| Compound | Symmetry | System | Theory | Remark | Calculated bandgap [eV] | observed |
|---|---|---|---|---|---|---|
| InBi2S4 | Pbam | - | OFR2 | - | 0.0 | - |
| monoclinic CH3F | P21/c | at 4 GPa | HSE06+D3(BJ) | doubtful: the cells may differ in a second way, such as a distortion that only some of them made, so their differences needn't come from the stated change | 8.9 | - |
| tetragonal F2Xe | I4/mmm | - | HSE06+D3(BJ) | - | 4.4 | - |
| C2H3P | Cmc21 | on the lattice of C2H3As | rVV10 | - | 3.2 | - |
| rhombohedral Na2O6SZr | R-3 | - | HSEsol | - | 4.5 | - |
| monoclinic AuCl4Na | C2/c | - | HSE06 | - | 2.9 | - |
| triclinic C8H6N2O2Se4 | P-1 | - | revPBE0 | - | 2.0 | - |
| tetragonal C4MoZr3 | I4/mmm | - | HSE06 | - | 0.0 | - |
| tetragonal Al2O6Sr3 | I4/mmm | (100) in-plane biaxial strain of -1.2% | HSE06 | - | 3.7 | unstrained Al2O6Sr3 (Pa-3): band gap 6.3 eV |
| orthorhombic Hf3Nb3Pt2 | Pmm2 | -4.5% [010] uniaxial strain | HSE06 | - | 0.0 | - |
| tetragonal Bi5Ca2In | I4/mmm | - | HSE06 | - | 0.0 | - |
| trigonal Mg2O4Si | P-3m1 | -2.4% biaxial strain in (0001), no Poisson relaxation | PBEsol+D3(BJ) | - | 5.1 | unstrained Mg2O4Si (Pnma): optical gap 8.4 eV (optical absorption and reflectivity) |
| tetragonal La3Mn2N3P2 | I4/mmm | - | HISS | - | 0.0 | - |
| rhombohedral ClCsF6 | R-3m | - | AM05 | - | 3.1 | - |
| monoclinic MnNiSi | Cm | - | HSE06 | - | 0.0 | - |
| monoclinic Ge2PbSe3 | P21/m | in the PbSn2Se3 lattice | HSE06 | - | 0.6 | - |
| 2H-NbSe2 | P63/mmc | +1% [11-20] uniaxial strain | LDA | - | 0.0 | unstrained NbSe2 (2H, P63/mmc): band gap 0 eV (a metal, no gap) |
| orthorhombic HKO2Si | Cmcm | - | TASK | - | 6.5 | - |
| Xe | Fmmm | - | HSE06+D3 | - | 7.3 | Xe (Fm-3m): band gap 9.33 eV (limit of the j=3/2 exciton series) |
| trigonal Al2As3Ga2N | P3m1 | - | PBEsol+D3 | - | 0.0 | - |
| orthorhombic AgAuIn4 | Pmma | - | HSE06 | - | 0.0 | - |
| monoclinic Ba2SnZn2 | C2/c | - | HISS | - | 0.0 | - |
| tetragonal AlCu4 | I4/m | - | LAK | - | 0.0 | - |
| tetragonal AsBaCdF | P4/nmm | -1.5% [001] uniaxial strain | HSE06 | - | 1.6 | - |
| orthorhombic AgAlS2 | Ama2 | - | r2SCANh | - | 1.3 | AgAlS2 (chalcopyrite, I-42d): band gap 3.13 eV |
| cubic Cu3V | Fm-3m | - | SOGGA11 | - | 0.0 | - |
| GeSi6C7 | Imm2 | - | GW (G0W0 from PBEsol) | - | 2.0 | - |
| cubic HfO4Si | F-43m | -1.2% [110] uniaxial strain | evGW0@r2SCAN | - | 7.4 | unstrained HfO4Si (amorphous): band gap 6.0 eV |
| orthorhombic I4Li2Mg | Cmmm | - | HSE06 | - | 4.4 | - |
| pyrite-type GeN2 | Pa-3 | -1% biaxial strain in the (001) plane | GW (G0W0 from PBEsol) | - | 3.9 | - |
| monoclinic Al4AsGa2P5 | Cm | - | LDA | - | 1.4 | - |
| tetragonal Cu2Ga2O5Se2Sr3 | I4/mmm | - | r2SCAN | - | 0.3 | - |